Computed values

UPSe (P4/nmm) / PBEsol+SOC (remark: doubtful) / magnetic moment: 0.51 μ_B/atom; vs experiment: UPSe (I4/mmm): saturation moment per atom 0.3433 μB (5 K, spontaneous moment from easy-axis magnetisation)
RbFeGaF6 (P312) / r²SCAN / magnetic moment: 0.44 μ_B/atom
Co4Ni4N (I4/mmm), +2.4% strain applied along the [001] axis / PBEsol / magnetic moment: 0.84 μ_B/atom
sodium thiochromite (P-3m1) / HISS / magnetic moment: 0.75 μ_B/atom
TaRhCoPt (Pmmm) / PBEsol / magnetic moment: 0.17 μ_B/atom
CoPdNi4 (C2/m), -1.5% uniaxial strain along [100] / r²SCAN / magnetic moment: 0.88 μ_B/atom
Pd2FeCo (Imm2), with the lattice vectors of Mn2FeCo / HSE03 / magnetic moment: 1.45 μ_B/atom
CoPtBr6 (C2/m), spins alternating (001) planes / TASK / magnetic moment: 0.00 μ_B/atom
Ni2GeO4 (Fd-3m), +3% uniaxial strain along [110], other dimensions held / HSE06 / magnetic moment: 0.57 μ_B/atom
UOs2 (Fd-3m) / PBEsol / magnetic moment: 0.43 μ_B/atom
Co4AgPd (P4/mmm) / optB88-vdW / magnetic moment: 1.16 μ_B/atom
Ag6NiO4 (P6_3mc) / r²SCAN / magnetic moment: 0.00 μ_B/atom
CuZnS2O8 (C2/m) / PBEsol / magnetic moment: 0.08 μ_B/atom
Mg5Co6Al (Immm) / PBEsol+SOC (remark: doubtful: the result may owe much to the strain of another method's geometry) / magnetic moment: 0.54 μ_B/atom
UCo2In (Fm-3m) / LDA / magnetic moment: 0.09 μ_B/atom
Ti3Cr3C4 (P3m1) / r²SCAN / magnetic moment: 0.62 μ_B/atom
NaBaVF6 (P312), +0.5% biaxial strain in the (0001) plane / PBEsol / magnetic moment: 0.22 μ_B/atom
CsMn2F5 (Imma) / PBE+U / magnetic moment: 0.00 μ_B/atom
Hf2Ti2Mn3Ir (Pmmm), +1.6% biaxial strain parallel to (100) / PBEsol / magnetic moment: 0.14 μ_B/atom
VFeCoGa (P42/mmc) / PBEsol / magnetic moment: 0.24 μ_B/atom
MoRh2Co (Cmcm) / PBEsol (remark: doubtful) / magnetic moment: 0.07 μ_B/atom
AgCr4MnSe8 (F-43m), -2.4% biaxial strain in the (001) plane, other dimensions held / v2-sregTM / magnetic moment: 1.14 μ_B/atom
CrPSiO (Pmc21), spins parallel / HSE06 / magnetic moment: 1.19 μ_B/atom
Fe5Co2Pt (I-4m2) / MN15-L (remark: doubtful: the cells may differ in a second way, such as a distortion that only some of them made, so their differences needn't come from the stated change) / magnetic moment: 2.33 μ_B/atom
CeLi2Zn3 (P6/mmm) / MS1 / magnetic moment: 0.20 μ_B/atom
MnAgTl2Te4 (I-42m) / HSE12s / magnetic moment: 0.57 μ_B/atom
Fe2Co7Ni3 (Cm) / PBEsol / magnetic moment: 1.52 μ_B/atom
MnNiSi (P63/mmc), at 1.5 GPa / HISS / magnetic moment: 1.36 μ_B/atom; vs experiment: MnNiSi (Pnma) at ambient pressure: saturation moment per atom 0.8733 μB (saturation magnetization)
Ni5LiP (P4/mmm) / r2SCAN-L / magnetic moment: 0.13 μ_B/atom
Ni5Co2Sn (I4/mmm), at 10 GPa / r²SCAN / magnetic moment: 0.74 μ_B/atom
Ta2Fe3Ni4 (C2/m), with the lattice vectors of V2Fe3Ni4 / r²SCAN / magnetic moment: 0.76 μ_B/atom
Mn3Cu2Ag3 (Immm) / r²SCAN / magnetic moment: 1.60 μ_B/atom